* (11-20)-oriented hexagonal cuprous phosphide surface in P6_3/mmc: r2SCAN+rVV10 surface energy γ 1.01 J/m²
* orthorhombic Pt3Ge (platinum germanide) in Cmcm: DFT-r2SCAN theoretical band gap Eg 0.00 eV
* orthorhombic Ti4Sr3Cs2O11F2 in Fmm2: r2SCAN+rVV10 bulk modulus B0 82 GPa
* tetragonal BaMn2P2 (barium manganese phosphide) in I4/mmm: DFT-r2SCAN E_form -1.05 eV atom⁻¹
* triclinic Al7InMn3SrTe16 in P1: DFT-HSE06 D_calc 4.51 g/cm3, E_hull (compound itself excluded from the hull) 37 meV atom⁻¹
* Ba2NbO4 in I4/mmm: DFT-r2SCAN D_calc 6.36 g/cm3, E_hull (compound itself excluded from the hull) 6 meV atom⁻¹, cohesive energy (E_coh) 6.15 eV atom⁻¹, N(EF) 0.30 per eV per atom
* cubic ordered NiGe0.25Si1.75 in P-43m: DFT-r2SCAN shear modulus G 55 GPa, Young's modulus E 149 GPa
* orthorhombic PaB2C in Cmmm: DFT-r2SCAN E_form -0.57 eV atom⁻¹
* Y3AgSiSe7 in P63: r2SCAN+rVV10 shear modulus G 31 GPa, Young's modulus E 80 GPa
* orthorhombic Mn-Sn compound Mn4Sn3 in Pnma: DFT-r2SCAN largest atomic magnetic moment 3.85 Bohr magnetons, μ_0M_s 1.24 T, Fermi-level spin polarization magnitude 30 %, FM stabilisation energy against the most favourable competing order 19 meV per magnetic atom
* NiAs-type MgSe in P63/mmc: DFT-r2SCAN volume per atom 21.5 Å³/atom
* Li2CuO2 in Immm: r2SCAN+U+rVV10 magnetization M 0.00 μB per atom; vs experiment: saturation moment per atom = 0.198 μB (single crystal, in a saturating field, 1.45 K, pulsed-field magnetization to 60 T)
* K5Ba3Bi4Hf4O24 in P-43m: DFT (LDA) volume per atom 14.0 Å³/atom
* Li2MoN2 in P63/mmc: r2SCANh theoretical band gap Eg 1.07 eV
* tetragonal Ca10FeMo9O40 (calcium iron molybdenum oxide) in I-4: r2SCAN+U theoretical band gap Eg 2.01 eV
* orthorhombic Ag2GeSeS2 in Cmc2_1: DFT-r2SCAN hydrogenic donor binding energy 17.3 meV, donor Bohr radius 38.0 angstrom, static relative permittivity εr screening a point charge 11.0
* monoclinic OsC2O2I2 in Cc: r2SCAN+rVV10 magnetization M 0.00 μB per atom
* tetragonal manganese mononitride in I4/mmm: DFT-r2SCAN E_form -0.40 eV atom⁻¹
* tetragonal Ba2ThTe4 (barium thorium telluride) in I-42d: r2SCAN+rVV10 D_calc 6.81 g/cm3, E_hull (compound itself excluded from the hull) 28 meV atom⁻¹, cohesive energy (E_coh) 4.78 eV atom⁻¹
* hexagonal Mg2Mo3O8 (magnesium molybdenum oxide) in P6_3mc: DFT-HSE06 volume per atom 10.9 Å³/atom; vs experiment: volume = 10.93 Å³/atom (293 K, diffraction)
* tetragonal GaRbPo2 in I4/mcm: QSGW with the vertex vertex-corrected QSGW band gap 1.72 eV, minimum direct band gap from QSGW with vertex corrections 2.02 eV
* tetragonal Zr2WRu5B2 (zirconium tungsten ruthenium boride) in P4/mbm: DFT-r2SCAN D_calc 10.89 g/cm3, cohesive energy (E_coh) 6.94 eV atom⁻¹, N(EF) 0.218 per eV per atom
* TaNb2O6 in P42/mnm, (001) surface: DFT-r2SCAN surface energy γ 1.30 J/m²
* tetragonal LaScGe (lanthanum scandium germanide) in I4/mmm: DFT-r2SCAN surface energy γ of the lowest-energy face in its most stable termination 0.63 J/m², WF of the most easily formed facet in its most stable termination 2.28 eV